{"formula": "Hf3ScN4", "sg": "#65", "case": "spin-orbit: if heavy", "xc": "the Boltzmann equation for a metal (on r²SCAN's electron-phonon coupling, with PBEsol's spin-orbit correction)", "phonon-limited electrical resistivity at 300 K [micro-ohm cm]": 15.24, "phonon-limited resistivity at 300 K along the most conductive direction (r2SCAN, with any spin-orbit correction) [micro-ohm cm]": 14.34, "ρ_max/ρ_min over directions (r2SCAN, SOC-corrected where applicable)": 1.10, "electron mean free path λ at 300 K (r2SCAN, with any SOC correction) [nm]": 6.0, "r2SCAN Drude scattering time τ of electrons at 300 K, including any SOC correction [fs]": 5.8, "r2SCAN square-wire resistivity ρ (w = 8 nm, T = 300 K, any SOC correction included) [micro-ohm cm]": 23.5}
{"formula": "OsCoRe3", "sg": "#63", "xc": "r2SCAN", "remark": "with spin-orbit coupling", "E_hull (compound itself excluded from the hull) [meV/atom]": 54}
{"formula": "FeLiO2", "sg": "#33", "xc": "r²SCAN+U", "K_0 [GPa]": 88, "experiment": "FeLiO2 (disordered rock salt, Fm-3m): bulk modulus 152.8 GPa (300 K, synchrotron powder XRD)"}
{"formula": "In2HgS4 thiospinel", "xc": "r²SCAN+rVV10", "volume per atom [Å³/atom]": 23, "experiment": "volume 22.57 Å³/atom (diffraction)"}
{"formula": "Pd7Ge", "sg": "Fm-3m", "xc": "r2SCAN", "formation energy [eV/atom]": -0.2}
{"formula": "scheelite-type VLuO4", "xc": "perturbation theory (r²SCAN)", "optical dielectric constant (AMSET input)": 4.8}
{"formula": "OsSiS", "sg": "#31", "xc": "HSE06", "calculated direct band gap [eV]": 1.76}
{"formula": "ZrBr2", "sg": "P63/mmc", "case": "temperature: 300", "xc": "r²SCAN+D4", "lattice thermal conductivity κ_L in the c direction at 300 K from the phonon BTE with the r2SCAN functional [W/(m K)]": 0.95}